[DFT-PBEsol] rhombohedral β-CuCNS (remark: without LO-TO splitting): highest phonon wavenumber at q = 0 (without LO–TO splitting) = 2191 cm-1; vs measured: highest zone-centre phonon 2173 cm⁻¹ (3-layer polytype, powder, Raman)
[DFT-r2SCAN] RuPt₃ intermetallic [No. 65] (remark: without LO-TO splitting): highest phonon wavenumber at q = 0 (without LO–TO splitting) = 203 cm-1
[DFT-PBEsol] Pb₂STe [No. 122] (remark: without LO-TO splitting): highest phonon wavenumber at q = 0 (without LO–TO splitting) = 185 cm-1
[DFT-PBEsol] InAlAsBi [P2221], on the lattice of InAlAsSb (remark: without LO-TO splitting): highest phonon wavenumber at q = 0 (without LO–TO splitting) = 338 cm-1
[DFT-PBEsol] B2 KH, -2.4% biaxial strain in the (001) plane (remark: without LO-TO splitting): highest phonon wavenumber at q = 0 (without LO–TO splitting) = 478 cm-1
[SOGGA] SrTiO₃ (strontium titanium oxide) [No. 148] (remark: without LO-TO splitting): highest phonon wavenumber at q = 0 (without LO–TO splitting) = 690 cm-1; vs measured: SrTiO3 (cubic perovskite, Pm-3m): highest zone-centre phonon 546 cm⁻¹ (earlier experimental reports)
[DFT-PBEsol] Ag2CaSnCl6 [R3] (remark: without LO-TO splitting): highest phonon wavenumber at q = 0 (without LO–TO splitting) = 229 cm-1
[Stillinger-Weber (force field)] Zn₃HgSSe₃ [No. 156] (remark: without LO-TO splitting): highest phonon wavenumber at q = 0 (without LO–TO splitting) = 431 cm-1